barite (barium sulfate)
functional: BEEF-vdW
computed minimum direct band gap: 6.28 eV

orthorhombic CsGdCdSe3 in Cmcm, no. 63, cell and ions relaxed in r2SCAN+rVV10
functional: r²SCAN0
computed minimum direct band gap: 4.08 eV
expt.: band gap 2.6 eV (single crystal, (010) face)

NaMgF3 in Pnma
functional: revPBE
computed minimum direct band gap: 6.70 eV

Nd4InSbS9 in P43212
functional: RPBE
remark: 4f levels left out
computed minimum direct band gap: 2.31 eV

lanthanum orthoferrite (LaFeO3), r2SCAN+U relaxed structure
functional: r²SCANh
computed minimum direct band gap: 3.12 eV

cristobalite-type boron phosphate
functional: LDA
computed minimum direct band gap: 7.71 eV

BaY2CuO5 in Pnma
functional: PBE0
computed minimum direct band gap: 4.57 eV

rock-salt lead selenide in Fm-3m, no. 225
functional: HSE06+D3
computed minimum direct band gap: 0.57 eV
expt.: smallest direct gap 0.29 eV (rocksalt, 300 K)

rhombohedral chromia in R-3c, no. 167
functional: PBE+U
computed minimum direct band gap: 2.80 eV
expt.: Cr2O3 (corundum, R-3c): smallest direct gap 3.2 eV (film, 300 K, UV-Vis-IR absorption)

La3LuSe6 in Pnnm, on the r2SCAN+rVV10 structure
functional: PBEsol-1/2
computed minimum direct band gap: 1.76 eV
expt.: band gap 1.26 eV (powder, diffuse reflectance)

villiaumite (sodium fluoride), r²SCAN-relaxed geometry
functional: r²SCAN with spin-orbit coupling
computed minimum direct band gap: 7.26 eV
expt.: band gap 11.5 eV

monoclinic KZn4(BO3)3 in P2/c, no. 13
functional: PBE0
computed minimum direct band gap: 5.49 eV